DFT results

## CuAu-ordered GaInSb₂
MS2 results
remark: doubtful: so small a gap may close between the k-points
calculated band gap Eg: 0.03 eV
lab value: Ga0.5In0.5Sb (alloy, F-43m): band gap = 0.34 eV

## L12 Cu₃Au
PW91 results
average volume per atom: 13.5 Å³ per atom
lab value: volume = 13.08 Å³/atom (diffraction)

## Mg₄GeSiO₈ [P3m1, no. 156], -0.8% uniaxial strain along [0001]
PET-MAD-S 1.6 (machine-learned potential) results
strain energy per atom: 0.670 meV atom⁻¹
uniaxial stress σ (positive in tension): -2.485 GPa

## Co-Ni-Cu compound CoNi₄Cu₅ [P6̄m2, no. 187], -1.5% biaxial strain in the (0001) plane
DFT (PBEsol) results
strain perpendicular to the (0001) plane: 0.939 %

## Ti3Co3B [Fd-3m]
DFT (PBE) results
maximum local spin moment: 1.040 Bohr magnetons

## ZrTi2N3 [Immm]
optB88-vdW results
average volume per atom: 10.6 Å³ per atom

## SnGe2Si3N8 [Pm], -2.4% biaxial strain in the (010) plane
r2SCAN meta-GGA results
ε(0): 10.0

## Fe-Co-Ni compound Fe₂Co₅Ni₃ [P3m1, no. 156]
SevenNet-0 (machine-learned potential) results
bulk modulus B: 173 GPa